First-principles data

Task: estimate the HSE06@PBE result for SiS2 (No. 180).
Answer: calculated smallest valence-to-conduction band gap at the same k-point 3.020 eV

Q: What does PBE give for Ca2SmFe6Zn9 (P6/mmm)?
A: The unit cell dimension a is 8.968 Å and the cell parameter along the c axis is 4.317 Å.

Task: estimate the PBE+D3(BJ) result for WSTe (No. 160) (at 2 GPa).
Answer: unit cell dimension a 3.306 Å, cell parameter along the c axis 18.93 Å, volumetric mass density 9.548 g/cm^3, ⟨dNN⟩ 2.515 Å, shortest bond length from Te to its first coordination sphere 2.711 Å and distance from tellurium to the furthest atom in its first coordination sphere 2.711 Å

Task: estimate the LDA result for Ga2S2Te (No. 109) (+2.4% (001) biaxial strain) (remark: doubtful).
Answer: electron band mass 0.41 mₑ

Task: estimate the PBE+U result for Ag2Mn3VO8 (No. 159).
Answer: unit cell dimension a 6.311 Å and cell parameter along the c axis 9.857 Å

Q: What does CHGNet 0.3.0 (machine-learned potential) give for Sr2RuO2S2 (No. 139) (-0.75% (110) biaxial strain)?
A: The atomic volume is 18 Å^3/atom.

Q: What does LDA give for cubic PbHfO3 (Pm-3m)?
A: The atomic volume is 13 Å^3/atom.
Experiment gives PbHfO3 (Pbam) a volume of 14.10 Å³/atom (100 K, diffraction).

Task: estimate the HSE06@PBE result for Ge2SbAsTe5 (P3m1) (-1.6% uniaxial strain along [1-100]) (remark: doubtful: the step to a band edge, which was taken from another method's bands, may not hold here).
Answer: calculated band gap 0.3 eV